Crystal, Symmetry, System, Theory, Volume per atom [Å3/atom], measured
tetragonal Na3H2F, I4/mmm, -, r²SCAN+D3(BJ)-ATM, 13, -
orthorhombic Mo2PtCu, Pmm2, -, PBEsol, 14, -
Te, R-3, at 1 GPa, WC, 33, Te (P3221) at ambient pressure: volume 33.77 Å³/atom (diffraction)
AlB2-type HfB2, P6/mmm, ε_biax = +0.75% in the (10-10) plane, r²SCAN+D3(BJ)+SOC, 10, unstrained HfB2 (P6/mmm): volume 9.90 Å³/atom (diffraction)
KHg2InSe4, I222, -, AM05, 32, -
tetragonal Mg3CuAg2, P4/mmm, -, PBEsol, 17, -
Ge5Si, P-3m1, -, GFN1-xTB (tight binding), 24, -
B2 PdCu, Pm-3m, -, SCAN+rVV10, 13, volume 13.34 Å³/atom (diffraction)
rhombohedral CdCN2, R-3m, -, PET-OMat-S (machine-learned potential), 14, volume 13.10 Å³/atom (diffraction)
ZnMoN2, P63/mmc, -, r2SCAN, 10, -
tetragonal SrHfCoAs2, I-4m2, -, HISS, 22, -
trigonal InGa2Al3P6, P3m1, -, LDA, 21, -
rhombohedral ordered In0.75Ga0.25P0.75Sb0.25, R3m, "ε_[1-100] = -3%, uniaxial", PBEsol, 26, -
CaMg2Ni2, I4/mmm, -, MACE-MPA-0 (machine-learned potential), 19, -
cubic TaPt3, Pm-3m, -, r²SCAN+rVV10, 15, TaPt3 (Pmmn): volume 15.39 Å³/atom (diffraction)
LaAg2Al2, I4/mmm, -, rev-vdW-DF2, 22, -